| crystal | space group | system | functional | cell volume per atom [Å³/atom] | observed |
|---|---|---|---|---|---|
| TlRbBi2S4 | C2 | - | AM05 | 30.9 | - |
| Sn<sub>3</sub>As<sub>2</sub>S<sub>6</sub> | P-3 | - | HISS | 25.5 | - |
| MgScB<sub>4</sub> | Pmmm | SL with (m, n) = (1, 1) | PET-MAD-S 1.6 (machine-learned potential) | 9.7 | - |
| MnGaGe | P4/nmm | uniaxial strain ε = -0.8% along [100] | r²SCAN | 15.7 | - |
| CsBrF<sub>6</sub> | R-3m | under biaxial strain of +2.25% in the (11-20) plane | HSE | 20.9 | unstrained CsBrF6 (R-3): volume = 17.48 Å³/atom (diffraction) |
| Cs4Cu3Ag | Pmm2 | -1% biaxial strain in the (001) plane | PET-OMat-S (machine-learned potential) | 40.8 | - |
| LuSH | P-6m2 | - | GGA-PBEsol | 13.5 | - |
| YScIn2N4 | Pmm2 | - | MS1 | 12.9 | - |
| LaPd2Au | P4/mmm | - | vdW-DF3-opt1 | 19.1 | - |
| Sc6Bi3TeSe2 | C2/m | - | GGA-PBEsol | 23.6 | - |
| Ge<sub>4</sub>S<sub>5</sub>Se<sub>3</sub> | Pm | - | rVV10 | 21.7 | - |
| HfZrCS | R3m | - | GAM | 15.1 | - |
| orthorhombic Cu2WNbTa2 | Cmmm, orthorhombic | - | MACE-MPA-0 (machine-learned potential) | 15.8 | - |
| CuGa3As2Te2 | P-4m2 | +0.5% biaxial strain in the (110) plane | PET-OMat-S+D3(BJ) (machine-learned potential) | 25.0 | - |
| AlTe | R-3m | - | rev-vdW-DF2 | 31.7 | - |
| CdZn<sub>4</sub>Se<sub>4</sub>Te | Imm2 | at p = 0.5 GPa | GGA-PBEsol | 24.3 | - |
| Ga<sub>5</sub>P<sub>4</sub>Sb | Cm | - | HSE | 21.9 | - |
| Cd<sub>3</sub>HgS<sub>3</sub>Te | Cm | - | HSE | 27.8 | - |
| Al2PAs | P-4m2 | at 8 GPa | r²SCAN | 19.9 | - |
| GeTe2 | P3121 | - | HSE | 34.6 | - |
| BeMgCd2Te4 | P-42m | - | GGA-PBEsol | 30.5 | - |
| Na<sub>2</sub>PbGeCl<sub>6</sub> | R3 | - | r²SCAN | 28.6 | - |
| Y<sub>4</sub>Te<sub>5</sub>Se<sub>3</sub> | Fmm2 | - | HSE | 26.5 | - |
| GeSbF<sub>5</sub> | C2/c | - | r²SCAN | 18.0 | - |
| Hf<sub>2</sub>SnSb<sub>3</sub> | P-4m2 | - | GGA-PBEsol | 23.2 | - |
| Hf<sub>2</sub>TaSe<sub>4</sub>Te<sub>2</sub> | P3m1 | - | HSE06+D3(BJ) | 23.8 | - |
| wurtzite-derived Mg2SbN3 | Cmc21 | - | DFT-LDA | 13.1 | - |
| NbCu<sub>3</sub> | Pm-3m | - | HSE | 14.0 | - |
| NaRb<sub>2</sub>TlF<sub>6</sub> | R-3 | under biaxial strain of -1.5% in the (0001) plane | r²SCAN | 16.8 | - |
| BaZn<sub>2</sub>O<sub>3</sub> | Immm | - | HSE | 13.3 | - |
| Ba2SrAl2As4 | C2/m | - | r2SCAN+D3(BJ)-ATM | 27.9 | - |
| NbSi | P2<sub>1</sub>3 | - | GGA-PBEsol | 15.7 | - |